DFT results

Ti4IrCo (P4/mmm); r2SCAN; density of states within about 0.4 eV of the Fermi level 0.634 states/eV per atom; spin polarisation near the Fermi level 3.62 %; largest spin moment on one atom 1.113 μB
Sr3Mg2Cu2As4 (P-3m1), In substituting for Mg, 1 in 8; r2SCAN; lattice constant a 4.317 Å; lattice constant c 16.04 Å; mean distance from the doped site to its 4 nearest neighbours 2.691 Å; change in volume per atom 0.381 %
ZrIrGa2 (Cmcm), (001) surface, 12.8 Å film; r2SCAN (remark: doubtful); density of states within about 0.2 eV of the Fermi level 0.276 states/eV per atom
Cu2 Se1 Si1 Te2 (#36); MACE-MPA-0 (machine-learned potential); formation energy -0.14 eV per atom
I6 In2 Rb1 Y1 (#146); MS-PBEl; formation energy -1.11 eV per atom
CaMg4Sn3 (P4/mmm), neutral Ca-on-Sn antisite (8-fold site), 32-atom cell; HSE06; density of states within about 0.4 eV of the Fermi level 0.277 states/eV per atom
Ir3 S8 (#148); r2SCAN+SOC; density of states within about 0.4 eV of the Fermi level 0.227 states/eV per atom
Hf1 Te5 (#8), atomically thin sheet, number of layers: 1; r2SCAN+D3(BJ); calculated band gap 0.58 eV [expt.: bulk Hf1 Te5 (Cmcm): band gap = 0.01 eV (single crystal, 4.2 K, magneto-infrared Landau level spectroscopy)]
Mo1 Nb2 Se10 Ta2 (#8); r2SCAN+D3(BJ); density of states within about 0.4 eV of the Fermi level 0.555 states/eV per atom
TiNbSi4 (C2/m), (100) surface, 20.4 Å film; r2SCAN; density of states within about 0.2 eV of the Fermi level 0.489 states/eV per atom
Mg4Pt2PdAu (R-3m), neutral Mg vacancy (14-fold site), 32-atom cell, from the pure elements; r2SCAN (remark: doubtful); formation energy 2.68 eV
At3 Ca1 Cs1 (#63); PET-MAD-S 1.6 (machine-learned potential); bulk modulus 12 GPa
V2ZnN (P63/mmc), (10-10) surface, 12.4 Å film; PBEsol; density of states within about 0.2 eV of the Fermi level 0.627 states/eV per atom
Co1 Cu2 O2 Se2 Sr2 (#139), (1 0 0) face, slab thickness = 3.9 Å; HSE06; calculated band gap 0.00 eV
Nb2 Pd9 Zn1 (#123), neutral interstitial O, 24-atom simulation cell; HISS (remark: doubtful: the average over energy may be far from the value at the Fermi level itself, and can even change the other way); density of states within about 0.4 eV of the Fermi level 0.191 states/eV per atom
InAl7PAs7 (Cm), neutral P-on-As antisite (site 2 of 5), 32-atom cell, from the pure elements; LDA (remark: doubtful: it includes the strain energy of another functional's geometry); formation energy -0.14 eV